First-principles data

Crystal	Symmetry	System	Method	Remark	Result	observed
SbFeO3	P4mm	-	rev-vdW-DF2	-	volume per atom 12.8 Å3/atom	-
La$_2$ScLuO$_6$	Pm	uniaxially strained by +0.5% along [001]	CHGNet 0.3.0 (machine-learned potential)	-	volume per atom 14.8 Å3/atom	-
rock-salt SnP	-	-	PBEsol	-	Fermi-surface average of v$_F$ 13.62 10⁵ m/s; modulus of rigidity (Hill average) 46.18 GPa; polycrystalline Young's modulus (Hill) 116.8 GPa; C$_{11}$ 185.4 GPa; C$_{12}$ 31.47 GPa; C$_{44}$ 32.38 GPa	-
HfS2	-	sheet, +1.5% biaxial strain in its plane	HSE06@PBE	-	calculated direct band gap 3.217 eV	-
TaW$_2$Mo	P2/m	uniaxially strained by -1% along [010]	SevenNet-0 (machine-learned potential)	-	volume per atom 16.6 Å3/atom	-
HfSiC$_2$	P3m1	-	PBE	doubtful	static dielectric constant 18.4	-
C15 ZrV2	Fd-3m	+1% biaxial strain in the (110) plane	PBEsol	-	volume per atom 16.0 Å3/atom	unstrained ZrV2 (Fd-3m): volume 17.01 Å³/atom (diffraction)
Al$_2$SbP	R$\bar{3}$m	-	PBE	-	calculated energy band gap 0.00 eV	-
W$_3$Co$_2$Ni	P$\bar{3}$m1	-	LDA	-	DOS within ~0.2 eV of E$_F$ 0.884 states/eV per atom	-
KNa$_2$Cl$_3$	Immm	uniaxially strained by +2% along [100]	PET-OMAD-S (machine-learned potential)	-	volume per atom 25.2 Å3/atom	-
Ga2AlSb3	Cc	-	RPBE	doubtful: it includes the strain energy of another functional's geometry	formation energy -0.18 eV per atom	-
CdI2-type MgI$_2$	-	+1% equibiaxial strain in (0001)	CHGNet 0.3.0+D3(BJ) (machine-learned potential)	-	ΔE vs. the undeformed cell 0.620 meV atom⁻¹; average in-plane normal stress (+ tensile, − compressive) 0.301 GPa	-
trigonal Se	P3$_1$21	-	MACE-MPA-0 (machine-learned potential)	-	bulk modulus K 13 GPa	bulk modulus 9.1 GPa (hexagonal, 298 K)
MgCr$_4$Se$_8$	R3m	fixed MgCr$_4$S$_8$ cell	HSE06	-	maximum site-projected spin moment 3.123 μB	-
TiSiO$_4$	P2	uniaxially strained by -2.4% along [010]	rigid-ion Morse (force field)	-	volume per atom 16.1 Å3/atom	-
Co$_2$Ni$_2$SiGe$_3$	Pm	+0.8% equibiaxial strain in (001)	PBEsol	-	volume per atom 12.7 Å3/atom	-